First-principles data

double perovskite Sr2CoIrO6 (C2/m) by r²SCAN+U → cell volume per atom 12.3 A^3/atom
Mo2SeI2 (#1), non-spin-polarized by r²SCAN → cell volume per atom 28.8 A^3/atom
Zn4Au3Ir (#139) by r²SCAN → cell volume per atom 15.0 A^3/atom
Cu3Li5S4 (#215) by r²SCAN → cell volume per atom 14.4 A^3/atom
Al4RhLa (#51), non-spin-polarized by r²SCAN → cell volume per atom 19.1 A^3/atom
MoO5P (#85) by r²SCAN+U+rVV10 → cell volume per atom 11.3 A^3/atom [measured: MoO5P (Cc): volume = 12.23 Å³/atom (300 K, diffraction)]
AgBaNdTe3 (Cmcm) by PBE → cell volume per atom 34.2 A^3/atom
RhNi4La (#65) by r²SCAN → cell volume per atom 14.7 A^3/atom
CoNaK2F6 (#225) by r²SCAN+rVV10 → cell volume per atom 13.1 A^3/atom
MoTl2O4 (#164) by PBE → cell volume per atom 21.3 A^3/atom [measured: volume = 19.68 Å³/atom (350 K, diffraction)]
Sc2Rh5AgB2 (Cmmm) by r²SCAN → cell volume per atom 14.1 A^3/atom
NbTi5O12 (#12) by r²SCAN → cell volume per atom 10.7 A^3/atom
NaAsSe2 (#9) by r²SCAN+rVV10 → cell volume per atom 25.8 A^3/atom [measured: NaAsSe2 (Pc): volume = 25.47 Å³/atom (100 K, diffraction)]
Ni4ZnNa3O8 (#10) by r²SCAN → cell volume per atom 9.6 A^3/atom
WLiS2 (#2) by r²SCAN → cell volume per atom 15.4 A^3/atom
Ni3Sn (P63/mmc) by r²SCAN → cell volume per atom 12.5 A^3/atom [measured: volume = 12.89 Å³/atom (diffraction)]